Calculated properties

In the lab, unstrained SnO2 (P42/mnm) shows a volume of 11.92 Å³/atom (diffraction). When cassiterite (SnO2) (-0.8% axial strain in the [110] direction) is calculated with AM05, the atomic volume is 12.2 Å³/atom. When orthorhombic Ta-Nb-Pt compound Ta3Nb5Pt2 [Amm2, #38] is calculated with PET-MAD-S 1.6 (machine-learned potential), the atomic volume is 17.5 Å³/atom. When N [P63/mmc] (+4.5% uniaxial strain along [11-20]) is calculated with BEEF-vdW, the ΔE vs. the undeformed cell is 0.672 meV/atom and the σ_uniaxial (tensile > 0) is 0.122 GPa. When monoclinic Pb4Te2BrCl3 [Cm, #8] is calculated with r²SCAN+rVV10, the average electron effective mass is 0.25 m₀. We ran GGA-PBEsol on tetragonal magnesium lithium phosphide (MgLi4P2) [P42/mnm, #136] (remark: without LO-TO splitting) and found that its highest Γ-point phonon frequency is 563 1/cm. When cubic barium titanium palladium oxide (Ba2TiPdO6) [Fm-3m, #225] is calculated with BEEF-vdW (remark: doubtful), the mh* (harmonic average over directions) is 3.150 m₀. We ran r²SCAN on stannite Cu2CdSiTe4 (biaxial ε∥ = +2%, (110) plane) and found that its strain perpendicular to the (110) plane is -1.429 %. When unstrained BaZrO3 (Pm-3m) is measured, the volume is 14.73 Å³/atom (diffraction). We ran rigid-ion Morse (force field) on tetragonal barium zirconium oxide (BaZrO3) [I4/mcm, #140] (biaxial ε∥ = -3%, (001) plane) and found that its atomic volume is 14.1 Å³/atom. When rhombohedral lanthanum aluminum selenide (La2Al2Se) [R-3m, #166] is calculated with r²SCAN, the formation energy is -1.24 eV atom⁻¹. When tetragonal Pb4S3Se [P4/mmm, #123] is calculated with HSE, the computed lowest direct band-gap energy E_dir is 0.780 eV. We ran r²SCAN on cubic SiAs2 and found that its density of states within about 0.4 eV of the Fermi energy is 0.149 states/eV per atom. We ran GAM on trigonal Pd-Ga-Al compound Pd2Ga2Al [P-3m1, #164] and found that its formation energy is -0.51 eV atom⁻¹. We ran MS0 on tetragonal Mg-Y-Pt compound Mg2YPt2 [I4/mmm, #139] and found that its computed band gap is 0.00 eV. When trigonal B3PAsSb [P3m1, #156] (at 4 gigapascals) is calculated with GW (G0W0 from PBEsol), the computed band gap is 1.00 eV. When tetragonal LaRu2GeP [I4mm, #107] (biaxial ε∥ = +1%, (001) plane) is calculated with GGA-PBEsol, the density of states within about 0.2 eV of the Fermi energy is 0.433 states/eV per atom, the ΔE vs. the undeformed cell is 3.204 meV/atom and the average in-plane stress (tensile positive) is 3.053 GPa. When cubic sodium gold telluride (NaAuTe) [F-43m, #216] is calculated with GGA-PBEsol, the compression modulus is 53 GPa.